First-principles data

## orthorhombic BiPdNiCs4P3 in Amm2, #38
DFT (r2SCAN) results
compression modulus: 18 GPa

## cubic NiPtC6N6 in Fm-3m, #225
DFT (r2SCAN) results
compression modulus: 63 GPa

## cubic PtHfSb in F-43m, #216
r2SCAN+rVV10 results
compression modulus: 141 GPa

## monoclinic TaTi2Hf3N6 in C2/m, #12
DFT (r2SCAN) results
compression modulus: 289 GPa

## Ca3Y9Al18CrSiO48 in P1
r2SCAN+U results
compression modulus: 178 GPa

## monoclinic Ta2Se in C2/m, #12
DFT (r2SCAN) results
compression modulus: 143 GPa

## tetragonal Al2HgTe4 in I-4, #82
r2SCAN+rVV10 results
compression modulus: 34 GPa

## Cs2Rb2KTlCd2Ga2Se8 in P21
DFT (r2SCAN) results
compression modulus: 17 GPa

## triclinic Cu2Pb8O9 in P1, #1
r2SCAN+U results
compression modulus: 20 GPa

## B20 NiSi in P213
DFT (r2SCAN) results
compression modulus: 204 GPa
measured: bulk modulus 161 GPa (powder, diamond anvil cell XRD at room temperature)

## paramontroseite VO2
DFT (r2SCAN) results
compression modulus: 88 GPa
measured: VO2 (monoclinic M1, P21/c): bulk modulus 194 GPa (single crystal, 300 K, single-crystal XRD equation of state)

## Ta2Pt2InGa in P-4m2
DFT (r2SCAN) results
compression modulus: 184 GPa

## orthorhombic Fe2K3O4 in Fdd2, #43
r2SCAN+U results
compression modulus: 67 GPa

## rhombohedral W6SrBr6Cl8 in R-3, #148
DFT (r2SCAN) results
compression modulus: 8 GPa

## orthorhombic MnLu2BaO5 in Pnma, #62
r2SCAN+U results
compression modulus: 139 GPa

## cubic MnF2 in Pa-3, #205
DFT (r2SCAN) results
compression modulus: 106 GPa
measured: MnF2 (rutile, P42/mnm): bulk modulus 89.1 GPa (293 K, isothermal, Hill average of single-crystal constants, pulse ultrasonic)

## monoclinic Mg3Ag6Ge4O12 in C2/m, #12
DFT (r2SCAN) results
compression modulus: 128 GPa

## tetragonal Mn5NiN5 in P4/mmm, #123
DFT (r2SCAN) results
compression modulus: 204 GPa

## monoclinic PdMnO4 in P2/m, #10
r2SCAN+U results
compression modulus: 220 GPa

## orthorhombic BiLa2SbO4Se2 in Amm2, #38
DFT (r2SCAN) results
compression modulus: 81 GPa

## orthorhombic NiNa5O4 in Pbca, #61
r2SCAN+U results
compression modulus: 59 GPa

## orthorhombic GaSrAsTe in Cmc21, #36
DFT (r2SCAN) results
compression modulus: 40 GPa

## cubic Al6ZrSc in Fm-3m, #225
DFT (r2SCAN) results
compression modulus: 102 GPa

## Al2BiP in I-42d
r2SCAN+rVV10 results
compression modulus: 66 GPa